Computed values

## HfSTe, two-dimensional crystal, +1% equibiaxial in-plane strain
MACE-MPA-0 (machine-learned potential) results
energy relative to the unstrained cell: 1.597 meV/atom
mean in-plane stress, positive in tension: 0.596 N/m

## InAl2As3 in P3m1, on the lattice of InAl2Sb3
PBEsol results
shear modulus (Hill average): 25.41 GPa
Young's modulus (Hill average): 51.81 GPa
elastic constant C11: 52.77 GPa
elastic constant C12: 2.02 GPa
elastic constant C13: -1.30 GPa
elastic constant C33: 57.26 GPa

## monoclinic LiFeS2O8 in C2/m, monoclinic
PBEsol results
volume: 11 Å³ per atom

## rhombohedral NaLiTaNbO6 in R3, rhombohedral
PW91 results
electron effective mass: 1.28 electron masses

## tetragonal BaSnTi2O6 in P4/mmm, tetragonal
PBEsol results
lattice constant a: 3.943 Å
lattice constant c: 7.867 Å
density: 6.079 g/cm³
mean distance to the nearest neighbour: 2.122 Å

## tetragonal MnCoPd3Cu3 in P-4m2, tetragonal
SevenNet-l3i5 (machine-learned potential) results
shear modulus (Hill average): 44.77 GPa
Young's modulus (Hill average): 121.8 GPa
elastic constant C11: 180.0 GPa
elastic constant C12: 127.1 GPa
elastic constant C13: 127.2 GPa
elastic constant C33: 186.4 GPa

## orthorhombic GeSi5 in Pmma, orthorhombic, -2.4% [010] uniaxial strain, lateral dimensions fixed
GFN1-xTB (tight binding) results
remark: doubtful: the gap is so narrow that the bands may be inverted
electron effective mass: 0.34 electron masses

## Sr2ZnTeO6 in C2/m
PBEsol results
mean distance from the Zn site to its 6 nearest neighbours: 2.083 Å

## Cu2HgSiSe4 in I-4, -0.8% biaxial strain in the (001) plane
PBE results
remark: doubtful
mean in-plane stress, positive in tension: -0.561 GPa

## hexagonal SiO2 in P6_322, hexagonal, under biaxial strain of -0.75% in the (11-20) plane
non-SCC DFTB (tight binding) results
volume: 15 Å³ per atom
experimental value: unstrained SiO2 (P3221): volume 12.56 Å³/atom (diffraction)

## cubic AgAu2Pt in F-43m, cubic
PBEsol results
density of states within about 0.2 eV of the Fermi level: 0.324 states/eV per atom
mean Fermi velocity: 9.076 10⁵ m/s

## trigonal Li2SnN2 in P-3m1, trigonal, under uniaxial strain of +1% in the [0001] direction
PBEsol results
energy relative to the unstrained cell: 0.457 meV/atom

## hexagonal Li3P, under biaxial strain of -0.5% in the (11-20) plane
PBEsol results
lowest optical phonon at the zone centre (negative if imaginary): 127.7 cm⁻¹

## tetragonal HfTiO4 in P-42_1m, tetragonal
r²SCANh results
calculated smallest direct gap: 3.780 eV

## rock-salt PbTe in Fm-3m, -1% uniaxial strain along [001]
PBE results
calculated band gap: 0.8 eV
experimental value: unstrained PbTe (rock salt, Fm-3m): band gap 0.32 eV (300 K)

## rhombohedral Mg6ZnSe7 in R-3m, rhombohedral
SevenNet-0 (machine-learned potential) results
lowest optical phonon at the zone centre (negative if imaginary): 30.27 cm⁻¹

## gray selenium (Se), under biaxial strain of -1% in the (0001) plane
PBE+D3(BJ) results
energy relative to the unstrained cell: 0.579 meV/atom
mean in-plane stress, positive in tension: -0.331 GPa

## tetragonal LiCoAs in P4/nmm, tetragonal
PBEsol results
density of states within about 0.2 eV of the Fermi level: 0.734 states/eV per atom

## cubic AuInCr4S8 in F-43m, cubic, magnetic ordering: ferromagnetic
LDA results
density of states within about 0.4 eV of the Fermi level: 0.154 states/eV per atom
spin polarisation near the Fermi level: 28.71 %
largest spin moment on one atom: 2.780 μB

## cubic InSn3 in Fm-3m, cubic, under uniaxial strain of +0.8% in the [111] direction
LDA results
remark: doubtful
mean Fermi velocity: 10.72 10⁵ m/s

## orthorhombic Zn2SSe in Amm2, orthorhombic
rev-vdW-DF2 results
density of states within about 0.2 eV of the Fermi level: 0.159 states/eV per atom
mean Fermi velocity: 3.306 10⁵ m/s

## cubic CoCu in Pm-3m, cubic
vdW-DF-C09 results
remark: doubtful: it includes the strain energy of another functional's geometry
formation energy: 0.3 eV per atom

## monoclinic CrFePbO5 in C2/m, monoclinic
PBE+U results
lattice constant a: 14.14 Å
lattice constant b: 5.610 Å
lattice constant c: 7.364 Å
β of the conventional cell: 112.5 °

## 4H-Ag in P6_3/mmc, hexagonal, under uniaxial strain of +1.5% in the [1-100] direction
PBEsol results
remark: without LO-TO splitting
highest zone-center phonon: 180 cm⁻¹

## ZnSnO2 in P4mm
HSE06@PBE results
calculated smallest direct gap: 2.520 eV

## orthorhombic TaSbO5 in Amm2, orthorhombic, under uniaxial strain of -2.4% in the [010] direction
PBEsol results
hole mass (harmonic mean over directions): 2.034 m_e
energy relative to the unstrained cell: 6.655 meV/atom
uniaxial stress, positive in tension: -6.221 GPa

## Sn3GeSSe7, sheet, +2% biaxial strain in its plane
SCAN results
remark: doubtful
ionization energy: 6.4 eV

## trigonal NbMoSSe3 in P3m1, trigonal, (0001)-plane biaxial strain: +1%, cell clamped out of plane
PBE+SOC results
density of states within about 0.2 eV of the Fermi level: 0.459 states/eV per atom

## 3R-MoSSe in R3m, rhombohedral, (0001)-plane biaxial strain: -3%, cell clamped out of plane
GFN1-xTB (tight binding) results
remark: doubtful: it relaxed to a cell whose proportions differ from the given one's by over 8%
lowest optical phonon at the zone centre (negative if imaginary): 175.1 cm⁻¹

## tetragonal Ca3Cu2FeO6 in P4/mmm, tetragonal
PET-OMat-S (machine-learned potential) results
volume: 12 Å³ per atom

## PbSiC2 in P3m1, -2% biaxial strain in the (0001) plane
PBEsol results
energy relative to the unstrained cell: 13.11 meV/atom
mean in-plane stress, positive in tension: -7.693 GPa

## tetragonal BaMnAu2 in P4/mmm, tetragonal, under biaxial strain of +1% in the (110) plane
PBEsol results
volume: 22 Å³ per atom